DFT results

Calculations on CoCd [#187] with DFT-PBE yield a magnetic moment of 0.73 μB per atom.

With DFT (LDA), we obtain for Janus SnSSe [#156] a volume of 23.3 Å³ per atom.

Calculations on W3NbS7Se [#156] with rev-vdW-DF2 yield a density of states within about 0.4 eV of the Fermi level of 0.213 states/eV per atom.

Calculations on skutterudite iridium triantimonide with DFT-PBE yield a shear modulus (Hill average) of 60.16 GPa, a Young's modulus (Hill average) of 149.9 GPa, an elastic constant C11 of 195.4 GPa, an elastic constant C12 of 49.62 GPa, an elastic constant C44 of 52.91 GPa and a Poisson's ratio (Hill average) of 0.246.

With MS2, we obtain for spinel cobalt gallate a theoretical smallest direct gap of 1.591 eV.

Calculations on Mn2InB2 [#65] with PET-OMat-S (machine-learned potential) yield a shear modulus (Hill average) of 64.08 GPa and a Young's modulus (Hill average) of 168.8 GPa.

Calculations on ScInAl2As4 [#123] with DFT-PBEsol yield a density of states within about 0.2 eV of the Fermi level of 0.308 states/eV per atom.

Calculations on InGaO3 [Cm] (+0.75% uniaxial strain along [010]) with DFT-PBEsol yield a volume of 12.1 Å³ per atom. In the lab, unstrained InGaO3 (P63/mmc) shows a volume of 11.42 Å³/atom (diffraction).

With DFT-PBEsol, we obtain for tantalum mononitride [#194] (on the lattice of MoN) a density of states within about 0.2 eV of the Fermi level of 0.265 states/eV per atom.

Calculations on B2 YZn with PW91 (remark: without LO-TO splitting) yield a highest zone-center phonon of 139 cm⁻¹.

With DFT-PBEsol, we obtain for zinc-blende BP [F-43m] (-1.5% biaxial strain in the (111) plane) an energy relative to the unstrained cell of 7.763 meV/atom and a mean in-plane stress, positive in tension of -7.251 GPa.

Calculations on BiCuSeO [P4/nmm] (-0.8% uniaxial strain along [100]) with AM05 yield a theoretical band gap of 0.24 eV. As measured, unstrained BiCuSeO (tetragonal ZrCuSiAs type, P4/nmm) has a band gap of 0.8 eV (powder, 300 K, UV-Vis diffuse reflectance).